DFT results

When the (11-20) surface plane of InSbO$_3$ (R3m) (11.9 Å slab) is calculated with HSE12s (remark: doubtful: the cells may differ in a second way, such as a distortion that only some of them made, so their differences needn't come from the stated change), the calculated E$_g$ is 4.21 eV.

We ran hybrid DFT (HSE06) on Ni4Au3 (I4/mmm) and found that its calculated E$_g$ is 0.00 eV.

When the (001) surface of CoNiInSb (P21) (15.3 Å film) is calculated with HSE12s+SOC, the calculated E$_g$ is 0.00 eV.

When the (10-10) surface plane of GaZnAu$_4$Sc$_2$ (R-3m) (5.3 Å slab) is calculated with r2SCAN+SOC, the calculated E$_g$ is 0.00 eV.

When the (11-20) surface plane of IrRbTe$_2$ (R-3m) (4.1 Å slab) is calculated with TASK, the calculated E$_g$ is 0.00 eV.

We ran DFT (PBEsol) on the (010) surface of TaVWSi6 (Fmm2) (15.8 Å film) and found that its calculated E$_g$ is 0.00 eV.

When ordered Ta$_{0.5}$Nb$_{0.5}$W$_{0.5}$Mo$_{0.5}$ (Cmmm) is calculated with DFT (r2SCAN), the calculated E$_g$ is 0.00 eV.

When a (001) film of YAl (about 11 Å thick, with Ga for the outermost Al) is calculated with MGGAC, the calculated E$_g$ is 0.00 eV.

When the (101) surface plane of La$_2$MgN$_2$ (I4/mmm) (10.8 Å slab) is calculated with HISS+SOC, the calculated E$_g$ is 0.00 eV.

When MoCu$_2$Te$_4$ (P-42m) is calculated with r2SCANh, the calculated E$_g$ is 0.77 eV.

Experimentally, bulk InPt3 (Cu3Au type, Pm-3m) has a band gap of 0 eV (a metal, no gap). We ran hybrid DFT (HSE06) on the (0001) surface plane of InPt$_3$ (P6$_3$/mmc) (9.2 Å slab) and found that its calculated E$_g$ is 0.00 eV.

When the (11-20) surface plane of AlInSrGe$_2$ (P3m1) (4.4 Å slab) is calculated with PBEsol+D3, the calculated E$_g$ is 0.49 eV.

We ran hybrid DFT (HSE06) on the (001) surface plane of Ir$_2$Cr (Cmcm) (4.2 Å slab) and found that its calculated E$_g$ is 0.00 eV.

We ran hybrid DFT (HSE06) on the (110) surface plane of CuAu$_2$Ti (P4/mmm) (4.2 Å slab) and found that its calculated E$_g$ is 0.00 eV.

We ran DFT (LDA) on GaAu$_2$Mn (Fm-3m) and found that its calculated E$_g$ is 0.00 eV.

We ran DFT (PBEsol) on the (11-20) surface plane of Cd$_3$BeS$_2$Te$_2$ (R3m) (8.4 Å slab) and found that its calculated E$_g$ is 1.59 eV.

When the (100) surface plane of AlGaSrS$_4$ (P4/nbm) (11.0 Å slab) is calculated with hybrid DFT (HSE06), the calculated E$_g$ is 3.95 eV.

Measurements on bulk HfO2 (P21/c) find a band gap of 5.9 eV. When the (100) surface of HfO2 (P42/nmc) (7.1 Å film) is calculated with PBE0@PBE (remark: doubtful: the cells may differ in a second way, such as a distortion that only some of them made, so their differences needn't come from the stated change), the calculated E$_g$ is 6.20 eV.

When the (110) surface plane of GaCoGe (F-43m) (9.8 Å slab) is calculated with hybrid DFT (HSE06), the calculated E$_g$ is 0.00 eV.

We ran r2SCAN-L on AgNbZr$_2$ (P4/mmm) and found that its calculated E$_g$ is 0.00 eV.

We ran OFR2 on ordered Sn$_{0.5}$Si$_{0.125}$Ge$_{0.375}$ (P3m1) and found that its calculated E$_g$ is 0.00 eV.

When ordered La$_2$Si$_{0.5}$Ge$_{0.5}$Br$_2$ (P2/m) is calculated with HSE06+D3(BJ), the calculated E$_g$ is 0.65 eV.

We ran DFT (r2SCAN) on Mn3Fe4 (R3m) (remark: not the ground state) and found that its calculated E$_g$ is 0.00 eV.

When the (001) surface plane of MgK$_2$H$_4$ (I4/mmm) (6.7 Å slab) is calculated with DFT (r2SCAN), the calculated E$_g$ is 3.40 eV.